DFT results

- Au6MgZr (C2/m, #12), neutral vacancy on the Au sublattice (V_Au) (next to 8 Au, 2 Mg and 2 Zr), 32-atom supercell, referenced to the pure elements: GGA-PBEsol formation energy 1.27 eV
- PtSeTe (P21/m), (010) surface, 5.9 Å film: AM05 work function 5.11 eV
- Cu4In3Sn (Pmm2, #25): AM05 density of states within about 0.4 eV of the Fermi level 0.321 states/eV per atom
- InTi3 (Pm-3m, #221): TM density of states within about 0.4 eV of the Fermi level 1.302 states/eV per atom
- GeSiSn2 (P-6m2, #187), neutral vacancy on the Sn sublattice (V_Sn) (next to 3 Ge and 1 Sn), cell size N_atoms = 32: HSE density of states within about 0.4 eV of the Fermi level 0.126 states/eV per atom
- wurtzstannite Cu2GeHgS4, Te on the S site (Te_S) (site 2 of 3), site fraction 1/16: r2SCANh+SOC calculated widest gap near the Fermi level 0.928 eV, calculated gap between filled and empty levels 0.928 eV; vs expt.: undoped Cu2GeHgS4 (high-temperature orthorhombic, Pmn21): band gap 1.6 eV
- AlGaN2(11-20) slab (P3m1, #156), 4.7-Å-thick slab: rSCAN electron affinity 3.76 eV
- AgPd2Sn(110) slab (Fm-3m, #225), 4.5-Å-thick slab: rev-vdW-DF2 density of states within about 0.2 eV of the Fermi level 0.452 states/eV per atom
- eulytite (bismuth orthosilicate), Ag on the Si site (Ag_Si), site fraction 1/6: Hartree-Fock (remark: doubtful) calculated widest gap near the Fermi level 5.705 eV; vs expt.: undoped Bi4Si3O12 (I-43d): optical gap 4.35 eV (single crystal, transmission cut-off wavelength)
- SSc3Se2 (Immm, #71): SevenNet-0 (machine-learned potential) volume 19.7 Å³/atom
- InNiO3(11-20) slab (R3c, #161), 5.2-Å-thick slab: GGA-PBEsol net magnetic moment 0.20 μB/atom
- Sc2As (P-62m), (10-10) surface, 6.3 Å film: r²SCAN mean distance to the nearest neighbour 2.729 Å, distance between the film's outermost nuclei 4.741 Å, shortest distance between two atoms 2.684 Å